Simulation summary

Formula & Symmetry & Functional & Mean atomic volume [Å³/atom] & measured \\
\hline
RbMoO$_{6}$As & Fddd & DFT-r2SCAN & 16.1 & - \\
V$_{4}$Cr$_{2}$O$_{13}$ & P2$_{1}$/c & r²SCAN+U & 14.5 & volume 14.33 Å³/atom (298 K, diffraction) \\
C16H15Br3S2 & P-1 & r²SCAN+rVV10 & 11.6 & - \\
AlMn$_{3}$ & Pmmm & DFT-r2SCAN & 13.9 & - \\
Sc2ZrCo9 & R-3m & DFT-r2SCAN & 13.2 & - \\
trigonal Th2AsBr2 & P-3m1 & r²SCAN+rVV10 & 30.3 & - \\
Cr3Ni & Cmmm & DFT-r2SCAN & 12.3 & - \\
Co$_{3}$La$_{2}$SrO$_{9}$ & C2/c & r²SCAN+U & 11.7 & - \\
Ni$_{9}$MnLa$_{2}$ & P4/mmm & DFT-r2SCAN & 13.8 & - \\
YSc3Ni2 & C2/m & DFT-r2SCAN & 19.9 & - \\
BaTl$_{2}$I$_{4}$ & Cmmm & r²SCAN+rVV10 & 47.5 & - \\
PuHgCs$_{2}$Cl$_{6}$ & Pmmn & r²SCAN+rVV10 & 38.3 & - \\